Calculated properties

Li2InGaO4 in C2/m
functional: PBEsol
average electron effective mass: 0.35 m0

NbZrCrN3 in I4mm
functional: HSE06
remark: not the ground state
calculated bandgap: 0.00 eV

TiCrCN in R3m
functional: PBEsol
remark: not the ground state
near-Fermi-level density of states (DOS, window half-width ≈ 0.2 eV): 0.754 states/eV per atom
mean Fermi speed: 2.347 10⁵ m/s
DOS spin polarization near EF: 42.49 %
maximum site-projected spin moment: 1.607 μB
Drude ħω_p (rms average over x, y and z): 4.683 eV
unscreened plasma energy in the basal plane: 4.622 eV

HfZrCrN3 in P3m1
functional: PBEsol
total magnetic moment per atom: 0.00 μB/atom

Fe in Fm-3m
functional: PBEsol
mean atomic volume: 9.9 A^3/atom
experiment: volume 11.58 Å³/atom (diffraction)

PbGeO2 in Cm, at 4 GPa
functional: LDA
mean atomic volume: 14.8 A^3/atom

GaHfN2F in P-6m2
functional: PBEsol
average electron effective mass: 0.21 m0

silver perrhenate (AgReO4) in I41/a, (100)-plane biaxial strain: +2.4%
functional: PBEsol
calculated direct band gap: 1.927 eV

chalcopyrite silver gallium sulfide in I-42d
functional: MACE-MPA-0 (machine-learned potential)
single-crystal elastic constant C44: 27.76 GPa
Poisson's ratio νH in the Hill approximation: 0.351
polycrystalline P-wave velocity: 4.265 km s⁻¹
polycrystalline shear wave velocity: 2.042 km s⁻¹
Debye temperature from elastic wave velocities: 243.2 K
experiment: C44 24.9 GPa (average of published measurements), Poisson's ratio 0.37, Debye temperature 255 K (T -> 0 K)

Nb5Si3 in P63/mcm
functional: PBEsol
mean atomic volume: 15.9 A^3/atom
experiment: Nb5Si3 (I4/mcm): volume 16.03 Å³/atom (diffraction)

Ba2FeNbO6 in P4/mmm
functional: CHGNet 0.3.0 (machine-learned potential)
remark: without LO-TO splitting
highest Γ-point phonon frequency: 644 1/cm

KFe2S6 in Fd-3m
functional: PBE
remark: not the ground state
near-Fermi-level density of states (DOS, window half-width ≈ 0.4 eV): 0.802 states/eV per atom
DOS spin polarization near EF: -32.25 %
maximum site-projected spin moment: 1.769 μB

hcp iridium, external pressure of 10 GPa
functional: PBEsol
near-Fermi-level density of states (DOS, window half-width ≈ 0.2 eV): 1.095 states/eV per atom

RuCoNiSi6 in I4mm, external pressure of 1.5 GPa
functional: r2SCAN
lattice constant a: 3.761 Å
lattice parameter c: 16.86 Å
density ρ: 5.392 g/cm3
mean nearest-neighbour (NN) spacing: 2.313 Å
shortest Co–neighbor distance in the first coordination shell: 2.279 Å
longest Co bond length in the first coordination shell: 2.306 Å

MgFe3Se4 in P-4m2, collinear AFM, moments changing sign from one (110) plane to the next
functional: r2SCAN
remark: doubtful: it includes the strain energy of another functional's geometry
total energy with respect to the ferromagnetically initialised solution: -537.5 meV per Fe atom

Ga3Al2AsSb4 in Cm, (001)-plane biaxial strain: -1%
functional: PBEsol
lattice constant a: 14.02 Å
unit-cell parameter b: 4.240 Å
lattice parameter c: 10.47 Å
density ρ: 5.026 g/cm3
mean nearest-neighbour (NN) spacing: 2.566 Å
shortest As–neighbor distance in the first coordination shell: 2.457 Å